With DFT-PBEsol, we obtain for the ordered Hg0.5Cd0.5S(10-10) surface (P6_3mc) (7.2 Å thick film) a theoretical band gap of 0.80 eV. With DFT-PBEsol, we obtain for a (001) surface slab of CrO2 (chromium dioxide) (about 7 Å thick, with sulfur in place of the outermost oxygen) a WF of 5.35 eV. With SevenNet-l3i5 (machine-learned potential), we obtain for CGa2O (R3m) a G_VRH of 58.12 GPa, a modulus of elasticity (Hill average) of 151.9 GPa, a second-order elastic constant C11 of 270.1 GPa, a second-order elastic constant C12 of 138.9 GPa, a second-order elastic constant C13 of 62.79 GPa and a second-order elastic constant C33 of 172.1 GPa. Calculations on the (100) surface of Sc2Ni2In (P4/mbm) (7.1 Å film) with DFT-r2SCAN yield a WF of 3.38 eV. Calculations on CGeSi2 (Pmn2_1) with DFT-PBE yield a volume per atom of 15.8 Å³/atom. Calculations on an ultrathin sheet of BN (boron nitride) (Fmm2) (5 monolayers) with optB88-vdW yield a theoretical smallest valence-to-conduction band gap at the same k-point of 4.112 eV. In experiments on BN (hexagonal (h-BN), P63/mmc), the smallest direct gap is 6.4 eV (film, 300 K, photocurrent spectroscopy). With DFT-PBE, we obtain for an ultrathin sheet of PtTe (R-3m) (3 monolayers) a density of electronic states g(E) within roughly 0.2 eV on either side of the Fermi level of 0.480 states/eV per atom. With r2SCAN+D3(BJ), we obtain for an ultrathin sheet of 4H-tin disulfide (P6_3mc) (1 layer thick) a cleaving energy of 0.28 J m-2. With SevenNet-l3i5 (machine-learned potential), we obtain for PbSi5Sn2 (Pm) a G_VRH of 25.44 GPa, a modulus of elasticity (Hill average) of 65.83 GPa, a highest Γ-point phonon frequency of the simulation cell of 410.1 cm^-1 and a SnSi3–SnPb3 mixing energy (R3m endmembers as reference) of 104.3 meV atom⁻¹. Calculations on a neutral aluminum-site vacancy (site 1 of 3) in Al3Ga2InN6 (Cm) (36-atom simulation cell, with respect to the elemental phases) with MACE-MPA-0 (machine-learned potential) yield a formation energy of 8.52 eV. Calculations on Se substituting for P (site 1 of 3) in Al4P3As (Pm) (1 in 12) with DFT-r2SCAN yield a length of lattice vector a of 6.413 Å, a b-axis length of 3.908 Å, a c of 6.777 Å, a mean distance between the dopant and its 4 nearest neighbours of 2.543 Å and a relative variation of the volume per atom of 0.822 %. With DFT-PBE, we obtain for a substitutional zinc impurity at the iridium site in Co3Ir (P6_3/mmc) (1-in-6 replacement) a density of electronic states g(E) within roughly 0.4 eV on either side of the Fermi level of 1.284 states/eV per atom, a spin polarization near the Fermi level of -16.81 %, a M_tot per cell of 29.44 μB and a highest spin magnetic moment among all atomic sites of 1.560 μB. Calculations on the Al2As2GaP(11-20) surface (P3m1) (5.9 Å thick film) with PBEsol+D3(BJ) (remark: doubtful: it includes the strain energy of another functional's geometry) yield a surface energy of 1.13 J m-2. With DFT (LDA), we obtain for the ordered Sn1.5Ge0.5C(11-20) surface (P3m1) (3.7 Å thick film) a theoretical smallest valence-to-conduction band gap at the same k-point of 0.665 eV. With DFT-PBEsol, we obtain for the CMgPbSe(11-20) surface (R3m) (3.9 Å thick film) an electron affinity χ of 4.57 eV. With B3LYP, we obtain for Ge2O6Zr (C222) a theoretical band gap of 5.90 eV.